First-principles data

When orthorhombic Sn5Si2C (Cmm2) is calculated with HSE06, the volume per atom is 25 Å³ per atom.
We ran LDA on orthorhombic VK2Cl3F (Immm) (remark: not the ground state) and found that its volume per atom is 21 Å³ per atom.
When orthorhombic PdHfGeSi (Pmn2_1) is calculated with PET-OMat-S (machine-learned potential), the volume per atom is 18 Å³ per atom.
We ran r2SCAN on Ga2PN (P4/mmm) and found that its volume per atom is 13 Å³ per atom.
When cubic AlMn (Pm-3m) is calculated with HSE06, the volume per atom is 15 Å³ per atom.
We ran r2SCAN+D3(BJ) on rhombohedral MoZrS4 (R3m) and found that its volume per atom is 20 Å³ per atom.
We ran PBEsol on trigonal Ga2Au2YSr (P-3m1) and found that its volume per atom is 22 Å³ per atom.
We ran r2SCAN+rVV10 on monoclinic ZnCu2GeTe3S (Cm) and found that its volume per atom is 24 Å³ per atom.
When zincblende MgS is calculated with r2SCAN, the volume per atom is 23 Å³ per atom. When MgS (Fm-3m) is measured, the volume is 17.61 Å³/atom (diffraction).
When orthorhombic In2Se (Cmcm) is calculated with PBEsol, the volume per atom is 26 Å³ per atom.
When tetragonal Zn3LaSi (P4mm) is calculated with PBEsol, the volume per atom is 18 Å³ per atom.
We ran HSE06 on NaFeI4 (I-4) and found that its volume per atom is 49 Å³ per atom.
We ran HISS on hexagonal NbYN2 (P6_3/mmc) ((0001) in-plane biaxial strain of +1.5%) and found that its volume per atom is 12 Å³ per atom.
We ran PET-OMAD-S+D3(BJ) (machine-learned potential) on tetragonal ordered BeS0.5Se0.5 (I-42d) (-0.8% [100] uniaxial strain) and found that its volume per atom is 15 Å³ per atom.
We ran r2SCAN on rhombohedral InAg2NaCl6 (R3) ((0001) in-plane biaxial strain of -3%) and found that its volume per atom is 24 Å³ per atom.
We ran r2SCAN on tetragonal NiFe2W (P4/mmm) (at p = 7.5 GPa) and found that its volume per atom is 12 Å³ per atom.
We ran MACE-MPA-0 (machine-learned potential) on trigonal PbGaIO6 (P312) ((0001) in-plane biaxial strain of +0.5%) and found that its volume per atom is 15 Å³ per atom.
We ran PBEsol on orthorhombic NiPt2Mg (Cmmm) and found that its volume per atom is 14 Å³ per atom.
We ran PET-MAD-S 1.6+D3(BJ) (machine-learned potential) on Fr3At2IBr3Cl3 (Cm) and found that its volume per atom is 38 Å³ per atom.
We ran PBEsol on hexagonal ZnPd3 (P-6m2) and found that its volume per atom is 14 Å³ per atom.
We ran PET-MAD-S 1.6+D3(BJ) (machine-learned potential) on tetragonal Ag4NaCl5 (I4/mmm) (+0.75% [001] uniaxial strain) and found that its volume per atom is 21 Å³ per atom.
When rhombohedral TlAcSe2 (R-3m) is calculated with r2SCAN, the volume per atom is 35 Å³ per atom.
When trigonal Sn2Ir2Mg (P-3m1) is calculated with r2SCAN, the volume per atom is 19 Å³ per atom.
We ran PBEsol on rhombohedral AgCa2LiCl6 (R3) and found that its volume per atom is 24 Å³ per atom.